We ran HSE06+D3 on PbHfS3 (Pnma) and found that its net spin moment is 0.00 μB per atom.
We ran phonons alone in r2SCAN, at 300 K on full-Heusler ScNi2In and found that its electron λ_mfp (300 K, r2SCAN, any SOC correction applied) is 7.0 nm and its phonon-limited electrical resistivity at room temperature is 14.39 μΩ-cm.
We ran G0W0@r2SCAN on zinc-blende CaO and found that its calculated G0W0+SOC direct band gap is 5.93 eV and its calculated direct QP gap minus fundamental QP gap (G_0W_0, SOC included) is 0.54 eV.
We ran DFT-HSE06 on AgCuGeSe3 (Cc) and found that its E_form is -0.31 eV/atom.
When Hf2ZrN4 (Cmcm) is calculated with r2SCAN+rVV10, the crystallographic density Dx is 10.05 g/cm³, the decomposition energy (negative if stable) is -9 meV/atom and the cohesive energy is 7.44 eV/atom.
We ran r2SCAN with independent particles and HSE06's gap, where absorption reaches 1 per μm on AlGeO3 (P-31m) (gap: HSE06, wavelength: 171, thickness: 500) and found that its photon energy at α = 1 × 10⁴ cm⁻¹ is 5.07 eV.
We ran r2SCAN, quasi-harmonic to first order on Sc3GaC (Pm-3m) and found that its r²SCAN orientation-averaged coefficient of linear thermal expansion at room temperature is 7.8 ppm/K, its r²SCAN mean coefficient of linear thermal expansion (CLTE) between 300 and 1000 K is 8.71 ppm/K, its mode-averaged Grüneisen parameter at room temperature calculated with the r²SCAN functional is 1.23 and its constant-volume thermal pressure coefficient at room temperature from the r2SCAN functional is 2.46 MPa/K.
When Zn3InAlO6 (R3m) is calculated with strained cells' levels (r2SCAN, without spin-orbit coupling), the deformation potential Ξ of the conduction band is 4.9 eV.
When NiAl3 (Pnma) is calculated with DFT-r2SCAN, the bulk modulus K is 126 GPa.
We ran DFT-r2SCAN on HgIn2S4 (Fd-3m) and found that its cell volume per atom is 23.4 Å^3/atom. When HgIn2S4 (Fd-3m) is measured, the volume is 22.57 Å³/atom (diffraction).
We ran anisotropic Eliashberg theory in r2SCAN on MoAlSi (P3212) and found that its anisotropic Eliashberg Tc (r2SCAN, with any spin-orbit correction) is 0.5 K.
When Ho3ScO6 (R-3) is calculated with r2SCAN+rVV10, the cell volume per atom is 13.7 Å^3/atom.
We ran Boltzmann equation in r2SCAN, with Se's mass set to 32.1 on Zn3SeS2 (Cc) (temperature: 300, mass of: Se, mass: 32.1) and found that its κl,avg (300 K, BTE, r2SCAN, mass of one element modified) is 28.48 W/(m K), its largest principal value of the r2SCAN BTE lattice thermal conductivity tensor at room temperature with the mass of one element artificially altered is 30.05 W/(m K), its r2SCAN BTE phonon thermal conductivity κph in the direction of poorest heat conduction at room temperature, with one element assigned a different mass is 27.29 W/(m K), its ratio of κph along the most conductive direction to that along the least conductive at room temperature with one element assigned a different mass (Boltzmann transport, r²SCAN meta-GGA) is 1.10, its isotopically pure average lattice thermal conductivity at room temperature (r2SCAN, BTE, one element's mass changed) is 30.91 W/(m K) and its average frequency-normalised phonon broadening at room temperature from Boltzmann transport in r2SCAN with a modified mass for one element is 1.77 %.
When the (10-11) surface of HoRh3Si7 (R-3c) is calculated with r2SCAN+rVV10, the E_surf is 1.86 J/m2.
We ran DFT-r2SCAN on Co9Ge4B2 (I-42m) and found that its percentage of the positive CTE contribution offset by negative-Grüneisen modes at room temperature (r2SCAN) is 0.00 %, its r2SCAN full-QHA average linear CTE at room temperature is 13.0 ppm/K and its thermally induced film stress on silicon per unit temperature difference (from the r2SCAN expansion coefficient) is 3.33 MPa/K.
We ran DFT-r2SCAN on FePt8 (P-1) and found that its net spin moment is 0.64 μB per atom.